DFT results

formula; symmetry; case; functional; remark; result; lab value
ordered In0.5Ga0.5B2N3; Cm, monoclinic; -; PBEsol; without LO-TO splitting; highest zone-center phonon 1306 cm⁻¹; -
ScZn2; Cmmm; -; HSE06; -; density of states within about 0.4 eV of the Fermi level 0.485 states/eV per atom; -
TiNb2Mo3; Cmm2, orthorhombic; +3.6% biaxial strain in the (100) plane; LDA; -; density of states within about 0.2 eV of the Fermi level 1.084 states/eV per atom; -
MgZrAuPd; F-43m, cubic; -; PET-OMat-S (machine-learned potential); -; lowest optical phonon at the zone centre (negative if imaginary) 59.03 cm⁻¹; -
CsKSe; R-3m, rhombohedral; -; rMS-RPBEl; -; formation energy -1.1 eV per atom; -
Ca4AsSbO; I4mm, tetragonal; +1.6% biaxial strain in the (100) plane, other dimensions held; HSE06; -; lowest optical phonon at the zone centre (negative if imaginary) 86.38 cm⁻¹; -
ordered BeS0.5Te0.5; I-42d, tetragonal; +2.4% biaxial strain in the (001) plane; PET-OMat-S (machine-learned potential); -; "energy relative to the unstrained cell 7.637 meV/atom; mean in-plane stress, positive in tension 2.743 GPa"; -
SnHg3ZnTe5; R3m; -; r²SCAN; -; formation energy -0.2 eV per atom; -
Cu2GaAlTe4; I-42m; -; PET-OMAD-S+D3(BJ) (machine-learned potential); -; formation energy -0.2 eV per atom; -
LaPd2Si; R-3m, rhombohedral; on the lattice of LaPd2Ga; r²SCAN; -; "mean distance to the nearest neighbour 2.708 Å; mean distance from the Si site to its 6 nearest neighbours 2.605 Å"; -
Cd3SSe2; I-4m2, tetragonal; -; HSE06; -; computed band gap 1.6 eV; -
TaIr3Al2; P4/mmm; -; HSE06; doubtful: it includes the strain energy of another functional's geometry; formation energy -1.1 eV per atom; -
BeMn3Se4; R3m, rhombohedral; -; r2SCAN+rVV10; not the ground state; magnetic moment 1.9 μB per atom; -
NbMoN2; Pnnm, orthorhombic; -; PBEsol; without LO-TO splitting; highest zone-center phonon 621 cm⁻¹; -
BaSbSi; P-6m2, hexagonal; on the lattice of BaGeSi; r²SCAN; -; "density of states within about 0.2 eV of the Fermi level 0.444 states/eV per atom; Drude plasma energy (mean over directions) 5.823 eV; Drude plasma energy (in the basal plane) 6.778 eV; Drude plasma energy (along c) 3.139 eV; resistivity times mean free path, ρλ (mean over directions) 13.66 10⁻¹⁶ Ω m²; resistivity times mean free path, ρλ (in the basal plane) 10.50 10⁻¹⁶ Ω m²"; -
CsRbHCl; R3m, rhombohedral; +1.6% biaxial strain in the (0001) plane; PBEsol; -; volume 34 Å³ per atom; -
Ba2TlTaO6; Fm-3m, cubic; -; r2SCAN+D3(BJ)-ATM; -; static dielectric constant 40; -
ordered W0.25Mo0.75S1.5Te0.5; P3m1, trigonal; -; r2SCAN+rVV10; -; lowest optical phonon at the zone centre (negative if imaginary) 17.74 cm⁻¹; -
α-CF4; C2/c, monoclinic; at 2 GPa; r2SCAN+D3(BJ); -; volume 11 Å³ per atom; CF4 (C2/c) at ambient pressure: volume = 13.32 Å³/atom (diffraction)
Sc4PS3; Pm-3m, cubic; -; r²SCAN; -; "density 3.537 g/cm³; mean distance to the nearest neighbour 2.621 Å; lattice constant a 5.243 Å; mean distance from S to its 6 nearest neighbours 2.621 Å; mean distance from P to its 6 nearest neighbours 2.621 Å"; -
Nb3Au; Pm-3n; -; PBEsol; -; computed band gap 0.0 eV; band gap = 0 eV (A15, a metal, no gap)
VNbWC3; I4mm, tetragonal; +1.5% uniaxial strain along [100]; PBEsol; -; volume 10 Å³ per atom; -
Mg2Ga2PN; Imma, orthorhombic; -; LDA; -; formation energy -0.3 eV per atom; -
Nb2FeMn; Fm-3m, cubic; -; HSEsol; -; magnetic moment 0.7 μB per atom; -